Calculated properties

## MoS2Se6W3, free-standing 2D crystal, isotropic in-plane strain of +2%
GFN1-xTB (tight binding) results
E_strain: 8.910 meV/atom
mean in-plane 2D stress (positive = tensile): 2.207 N/m

## AuCuO [Cmme, no. 67], P = 3 GPa
revPBE results
computed electronic band gap: 0.19 eV

## Hf2SnTe8Zr [P2/m, no. 10]
PBE+D3(BJ) results
mean Te-site bond distance (CN = 3): 2.904 Å

## Co4Cu2NiRu [P2/m, no. 10]
DFT-PBEsol results
magnetic moment per atom: 0.91 μB/atom

## CrLiO6Si2 pyroxene [C2/c, no. 15], spin-polarized, FM
DFT-PBE results
highest spin moment of any atom: 2.352 Bohr magnetons
measured: CrLiO6Si2 (monoclinic pyroxene, low-temperature, P21/c): ordered moment = 2.06 μB (powder, for Cr, neutron diffraction)

## ordered Cd0.5Zn0.5Te [P3m1, no. 156]
DFT-PBE results
computed direct band gap: 0.661 eV

## Al3Ni3YZr2 [Imm2, no. 44], (001) biaxial strain, ε = -2.4%
DFT-PBE results
volume per atom: 16.3 Å^3/atom

## As2PbSi, free-standing 2D crystal
hybrid DFT (HSE06) results
computed electronic band gap: 0.77 eV

## fluorite-type NiSi2
rSCAN results
near-Fermi-level density of states (DOS, window half-width ≈ 0.2 eV): 0.273 states/eV per atom
mean Fermi speed: 6.786 10⁵ m/s

## ordered PtGe0.25Si0.75 [Pm, no. 6], +1.6% axial strain along [010] at fixed cross-section
DFT-PBEsol results
near-Fermi-level density of states (DOS, window half-width ≈ 0.2 eV): 0.249 states/eV per atom

## Fe2Ni2Pt [I4mm, no. 107]
PET-OMat-S (machine-learned potential) results
formation energy from the elements: -0.09 eV per atom

## Cu3Au-type Pt3Ti
rSCAN results
bulk modulus B: 258 GPa

## Al3AsPSb [P3m1, no. 156]
PET-MAD-S 1.6 (machine-learned potential) results
remark: without LO-TO splitting
highest-frequency Γ mode without LO–TO splitting: 416 cm-1

## HfO6Pb2Ti [Amm2, no. 38]
DFT-PBEsol results
directional harmonic mean hole mass ⟨1/m_h*⟩⁻¹: 0.532 m₀

## BiNa6Sb [P-6m2, no. 187], uniaxial strain ε = -1% along [0001]
PBE0 results
computed electronic band gap: 1.26 eV

## CaZn5O6 [P31m]
MACE-MPA-0 (machine-learned potential) results
formation energy from the elements: -1.80 eV per atom

## BiLiO12V4 [P-1, no. 2], P = 7.5 GPa
CHGNet 0.3.0+D3(BJ) (machine-learned potential) results
volume per atom: 10.8 Å^3/atom

## AgInO3 [R3m, no. 160]
DFT-PBEsol results
volume per atom: 12.8 Å^3/atom

## TiTaAl4 [Amm2], -3% uniaxial strain along [010]
DFT-PBEsol results
volume per atom: 15.5 Å^3/atom

## HfO4Si4Zr3 [I4mm, no. 107]
DFT-PBE results
near-Fermi-level density of states (DOS, window half-width ≈ 0.4 eV): 0.125 states/eV per atom

## AgBiISb [R3m, no. 160]
PBE+D3(BJ) results
minimum optical phonon frequency ω_min at the Γ point (imaginary modes negative): 49.75 cm-1

## GaN [P6_3/mmc, no. 194]
HSE06@PBE results
computed direct band gap: 2.806 eV
measured: GaN (wurtzite, P63mc): band gap = 3.4 eV (optical)

## TiAl [P-6m2], -1% biaxial strain in the (0001) plane
EAM (force field) results
minimum optical phonon frequency ω_min at the Γ point (imaginary modes negative): 184.2 cm-1

## WSSe [P-6m2]
HSE06@PBE results
computed electronic band gap: 0.98 eV
measured: WSSe (P3m1): optical gap = 1.84 eV (film, 1 layer, photoluminescence band centre)